Simulation summary

[PBEsol+D3(BJ)] carbon bisulfide (CS2) in P4_2/mnm, 1.5 GPa (remark: doubtful: it includes the strain energy of another functional's geometry): enthalpy difference with respect to the Pnma structure = 17.49 meV/atom
[optB88-vdW] Ba2ZnS3 in Pnma: computed minimum direct energy gap = 2.013 eV [experiment: band gap 3.18 eV (powder, optical absorption spectrum)]
[r²SCAN] MgCd2Hg2Te5 in Imm2, under biaxial strain of +4.5% in the (001) plane: atomic volume = 35.8 Å³ per atom
[PET-MAD-S 1.6 (machine-learned potential)] zircon-type LuVO4 in I41/amd: atomic volume = 12.7 Å³ per atom [experiment: volume 12.80 Å³/atom (298 K, diffraction)]
[r²SCAN+D3(BJ)] ruthenium tetraoxide (RuO4) in C2/c, under biaxial strain of -1% in the (100) plane (remark: doubtful): m_h* (harmonic average over directions) = 2.381 m_0
[rVV10] C4H6I2N2Zn in Cmcm, 0.5 GPa: lowest q = 0 optical phonon frequency ν_opt (minus sign if imaginary) = -182.8 cm-1
[EAM (force field)] NiPd3 in Cmmm: atomic volume = 14.0 Å³ per atom
[r²SCAN] AuSnSb in P-43m (remark: doubtful): density of states within about 0.4 eV of the Fermi energy = 0.329 states/eV per atom, energy difference ΔE with respect to the F-43m ordered configuration = 6.709 meV/atom
[r²SCAN] Ga2Al4P3As3 in Cm: atomic volume = 21.6 Å³ per atom
[PET-OMAD-S (machine-learned potential)] VIr3 in Pm-3m, at 2 GPa: bulk modulus B = 328 GPa
[PBEsol] BaSr2Ca3 in P4/mmm, under biaxial strain of +1% in the (100) plane: atomic volume = 47.0 Å³ per atom
[v2-sregTM] V3Se2Te4 in P-6m2: maximum local spin moment = 1.159 μB